First-principles data

| formula | space group | system | method | remark | result | experimental value |
|---|---|---|---|---|---|---|
| Ta2Te3 | C2/m | - | rev-vdW-DF2 | - | atomic volume 26.3 Å^3/atom | volume = 25.83 Å³/atom (diffraction) |
| Pb3Cu2O5 | Immm | - | r2SCAN | - | heat of formation -0.92 eV atom⁻¹ | - |
| YbMn2Ge2 | I4/mmm | - | r2SCAN+rVV10 | not the ground state; 4f moments left out | magnetic moment 1.52 μB per atom | - |
| CsNa2TaSe3O | Cm | - | HSE06 | - | calculated electronic band gap 3.42 eV | - |
| FeCoNi5 | R3m | - | PET-OMat-S (machine-learned potential) | - | lowest zone-center optical phonon frequency (negative if imaginary) 65.79 cm-1 | - |
| Ba5YC6 | C2/m | pressure: 2 GPa | PBEsol | - | lattice parameter along the a axis 6.681 angstrom; b 11.90 angstrom; c lattice constant 6.910 angstrom; mass per unit volume 5.494 g/cc; ⟨d_NN⟩ 2.558 angstrom; shortest Ba–neighbor distance in the first coordination shell 2.731 angstrom | - |
| NiPt5Cu4 | P4/mmm | - | PET-OMat-S (machine-learned potential) | - | heat of formation -0.12 eV atom⁻¹ | - |
| Tl2MnSiTe4 | I-42m | - | LDA | - | maximum site-projected spin moment 4.326 μ_B | - |
| BeNa2GeS4 | I-4 | with the lattice vectors of BeAg2GeS4 | r2SCAN | - | median energy of optical excitations 7.233 eV | - |
| GeC2N2Se2 | P-1 | - | rev-vdW-DF2 | doubtful | directionally averaged hole effective mass (harmonic mean) 0.816 m0 | - |
| zinc telluride (ZnTe) | P4/nmm | - | rev-vdW-DF2 | - | calculated electronic band gap 0.21 eV | ZnTe (zinc blende, F-43m): band gap = 2.25 eV |
| AgPS | Pnma | - | HSE06 | - | longest P bond length in the first coordination shell 2.443 angstrom | - |
| TaCo6Cu | P4/mmm | +1% [001] uniaxial strain | r2SCAN | - | N(E) within ~0.2 eV of E_F 0.677 states/eV per atom; spin polarisation in the vicinity of the Fermi level -84.38 %; maximum site-projected spin moment 1.805 μ_B | - |
| Sc4Li4Te7Se | R3m | - | LDA | doubtful: the gap is so narrow that the bands may be inverted | effective mass of electrons 0.63 m0 | - |
| SrCuO6I | P312 | - | r2SCAN | - | N(E) within ~0.4 eV of E_F 0.552 states/eV per atom | - |
| PtNi2CuAl4 | P4mm | - | HSE06 | - | C44 106.4 GPa; polycrystalline P-wave velocity 5.595 km s⁻¹; isotropic aggregate V_S 2.867 km s⁻¹; θ_D from elastic constants 408.7 K | - |
| PtNi2Te3Se3 | R3 | with the lattice vectors of PtPd2Te3Se3 | TM | - | N(E) within ~0.2 eV of E_F 0.442 states/eV per atom | - |
| BaYTi2O6 | P4/mmm | - | PBEsol+DMFT | - | long-time d-shell moment in the paramagnet (maximum over sites) 0.178 μ_B; largest unscreened (instantaneous) d-shell local moment 1.258 μ_B; quasiparticle mass renormalization 1.369 | - |
| Mn3Co4 | I4mm | - | MEAM (force field) | - | arithmetic mean of the Voigt and Reuss shear moduli 35.10 GPa; E_VRH 98.70 GPa; energy relative to the I4/mmm phase 28.42 meV/atom; Hill-averaged Poisson ratio 0.406; polycrystalline P-wave velocity 5.164 km s⁻¹; isotropic aggregate V_S 2.053 km s⁻¹ | - |
| iron digermanide (FeGe2) | P4/mmm | spin polarization neglected | AM05 | - | N(E) within ~0.4 eV of E_F 0.586 states/eV per atom | - |
| AgLi2LaBi2 | P-3m1 | - | r2SCAN | - | bulk modulus K 46 GPa | - |
| In8P2As4BiSb | I-42m | - | PBEsol | - | heat of formation -0.12 eV atom⁻¹ | - |
| Cd2Sn2ZnSe5 | R3m | pressure: 4.5 GPa | r2SCAN | - | lattice parameter along the a axis 3.973 angstrom; c lattice constant 49.01 angstrom; mass per unit volume 6.860 g/cc; ⟨d_NN⟩ 2.789 angstrom; shortest Se–neighbor distance in the first coordination shell 2.664 angstrom; longest Se bond length in the first coordination shell 2.914 angstrom | - |
| Co7Ag | P-6m2 | - | PBEsol | - | magnetic moment 1.41 μB per atom | - |